crystal & space group & system & measured & method & result \\
\hline
Ag2MgGeTe4 & I-4 & temperature: 300 & - & HSE & lattice thermal conductivity along c at 300 K by the Boltzmann equation in HSE06 1.20 W/(m K); rise in the lattice thermal conductivity in HSE06 at 300 K with one isotope of each element 0.64 % \\
ZrSeS & P3m1 & temperature: 300 & - & HSE06+D3 & lattice thermal conductivity along c at 300 K by the Boltzmann equation in HSE06 4.30 W/(m K) \\
Cu$_{2}$SrO$_{2}$ & I4$_{1}$/amd & temperature: 300 & - & HSE & lattice thermal conductivity along c at 300 K by the Boltzmann equation in HSE06 2.45 W/(m K) \\
TlCsO$_{2}$ & P6$_{3}$/mmc & temperature: 300 & - & HSE & lattice thermal conductivity along c at 300 K by the Boltzmann equation in HSE06 1.78 W/(m K) \\
AlZn$_{2}$CuS$_{4}$ & I$\bar{4}$2m & temperature: 300 & - & HSE & lattice thermal conductivity along c at 300 K by the Boltzmann equation in HSE06 11.52 W/(m K) \\
MgGa2SiN4 & Pmn21 & temperature: 300 & - & HSE & lattice thermal conductivity along c at 300 K by the Boltzmann equation in HSE06 78.02 W/(m K) \\
TiSc$_{2}$O$_{5}$ & Cmcm & temperature: 300 & - & HSE & lattice thermal conductivity along c at 300 K by the Boltzmann equation in HSE06 9.74 W/(m K) \\
MgB2O4 & Pbcn & temperature: 300 & - & HSE & lattice thermal conductivity along c at 300 K by the Boltzmann equation in HSE06 4.22 W/(m K) \\
ZnCu$_{2}$SiSe$_{2}$S$_{2}$ & Pc & temperature: 300 & - & HSE & lattice thermal conductivity along c at 300 K by the Boltzmann equation in HSE06 4.32 W/(m K) \\
GeSi3Te4 & R3m & temperature: 300 & - & HSE & lattice thermal conductivity along c at 300 K by the Boltzmann equation in HSE06 2.97 W/(m K) \\
ilmenite-type sodium niobium oxide & R$\bar{3}$ & temperature: 300 & - & HSE & lattice thermal conductivity along c at 300 K by the Boltzmann equation in HSE06 2.57 W/(m K) \\
spinel Rh$_{2}$CdO$_{4}$ & - & temperature: 300 & - & HSE & lattice thermal conductivity along c at 300 K by the Boltzmann equation in HSE06 31.64 W/(m K) \\
antimony sulfide & P2$_{1}$/c & temperature: 300 & Sb2S3 (Pnma): thermal conductivity = 1.3 W/(m K) (300 K) & HSE06+D3 & lattice thermal conductivity along c at 300 K by the Boltzmann equation in HSE06 3.19 W/(m K) \\
GaIn$_{3}$P$_{4}$ & P$\bar{4}$3m & temperature: 300 & - & HSE & lattice thermal conductivity along c at 300 K by the Boltzmann equation in HSE06 54.56 W/(m K) \\
MgZnO2 & Pna21 & temperature: 300 & - & HSE & lattice thermal conductivity along c at 300 K by the Boltzmann equation in HSE06 29.53 W/(m K) \\
Zn2GeSiP4 & I-4 & temperature: 300 & - & HSE & lattice thermal conductivity along c at 300 K by the Boltzmann equation in HSE06 29.63 W/(m K) \\
Cu2InGaSe4 & I-42m & temperature: 300 & - & HSE & lattice thermal conductivity along c at 300 K by the Boltzmann equation in HSE06 5.46 W/(m K) \\
CuPtSbS3 & P212121 & temperature: 300 & - & HSE & lattice thermal conductivity along c at 300 K by the Boltzmann equation in HSE06 2.84 W/(m K) \\